Computed values

* SbVSe4, atomically thin sheet, uniaxially strained in-plane by +1.6%, normal to a shortest lattice vector, remaining dimensions unchanged: PBE work function φ 5.4 eV
* zinc indium gallium oxide (Zn3InGaO6) (R3m, No. 160), uniaxial strain ε = +1% along [0001]: MACE-MPA-0 (machine-learned potential) atomic volume 12 Å³ per atom
* ordered In0.5Ga0.5Te (I4/mcm, No. 140), at 4 GPa, starting from the I4/mcm structure: r²SCAN enthalpy with the I222 phase taken as zero -56.58 meV per atom
* ordered WS1.5Se0.5, atomically thin sheet, in-plane uniaxial ε = +0.5%, ⊥ shortest lattice translation: PBEsol (remark: doubtful) valence band maximum below the vacuum level 5.4 eV
* CuPt-ordered In0.5Ga0.5Sb, (11-20) biaxial strain, ε = -1%: PBEsol computed energy band gap 0.0 eV; vs experiment: unstrained In0.5Ga0.5Sb (alloy, F-43m): band gap 0.34 eV
* MnCoNi2 intermetallic (Pmmm, No. 47), +1.5% equibiaxial strain in (010), other strain components zero: PET-OMat-S (machine-learned potential) elastic strain energy 5.341 meV per atom, half-trace of the in-plane stress tensor (compression negative) 4.784 GPa
* Cd5ZnSSe5 (Cm, No. 8), uniaxial strain ε = +1.2% along [010]: PBE computed minimum direct energy gap 0.592 eV
* orthorhombic nickel monosilicide (Pnma, No. 62), (001) biaxial strain, ε = +1%: PET-MAD-S 1.6 (machine-learned potential) atomic volume 12 Å³ per atom; vs experiment: unstrained NiSi (Pnma): volume 12.15 Å³/atom (diffraction)
* lead hafnium niobium oxide (Pb2HfNbO6) (P4/mmm, No. 123), +1% strain along the [001] axis, no transverse cell relaxation: PBE computed energy band gap 0.0 eV
* Ni3Pt intermetallic (Fm-3m, No. 225): PBE mass density 12.53 g/cm³, mean nearest-neighbour (NN) spacing 2.519 Å, a-axis lattice constant 5.817 Å, mean distance d_avg of the 8 nearest atoms from the Pt site 2.519 Å
* HfTaNbC3 (P-3m1), P-3m1 order with 0% unlike pairs: PBE DOS within ~0.4 eV of EF 0.284 states/eV per atom, energy relative to the P3m1 ordering 9.471 meV per atom
* ordered InP0.25As0.5Sb0.25 (Pmm2, No. 25): LDA formation enthalpy -0.2 eV atom⁻¹
* scandium bismuth aluminum oxide (ScBiAl2O6) (R3, No. 146): MACE-MPA-0 (machine-learned potential) (remark: without LO-TO splitting) maximum zone-center phonon frequency (no LO-TO splitting) 705 cm^-1
* Ag2CO3 (P21/m), -0.8% uniaxial strain along [010]: rVV10 computed energy band gap 0.5 eV; vs experiment: unstrained Ag2CO3 (monoclinic, P21/m): band gap 2.5 eV
* CoPt2NiAl4 intermetallic (Amm2, No. 38): PBEsol a-axis lattice constant 4.267 Å, b lattice parameter 5.614 Å, lattice constant c 8.697 Å, mass density 9.815 g/cm³, mean nearest-neighbour (NN) spacing 2.510 Å, shortest Al nearest-neighbour distance 2.494 Å
* ordered Cd0.5Zn0.5Te (R3m, No. 160), (0001) biaxial strain, ε = -1.2%: PBE (remark: without LO-TO splitting) maximum zone-center phonon frequency (no LO-TO splitting) 165 cm^-1
* thallium tetrachlorozincate (P21, No. 4), at the lattice parameters of Tl2ZnBr4: PBE mean nearest-neighbour (NN) spacing 2.539 Å, average distance from the Cl site to its first coordination shell 2.301 Å
* anatase titanium(IV) oxide (I41/amd, No. 141), uniaxial strain ε = -2% along [001]: LDA strain averaged over the two transverse directions 0.561 %
* Al2CTe (R3m): rev-vdW-DF2 formation enthalpy 0.0 eV atom⁻¹
* MnP-type iron(III) phosphide (Pnma, No. 62): rSCAN magnetization M 0.0 μB per atom
* Ag2ZnSnTe4 (I-42m), -3% uniaxial strain along [001]: PBEsol atomic volume 31 Å³ per atom
* AgH2N (P42/ncm): PBE computed energy band gap 0.0 eV
* magnesium yttrium telluride (MgY2Te4) (P-6m2, No. 187): MACE-MPA-0 (machine-learned potential) (remark: without LO-TO splitting) maximum zone-center phonon frequency (no LO-TO splitting) 251 cm^-1
* LiFeS2O8 (C2/m): PBEsol magnetization M 0.4 μB per atom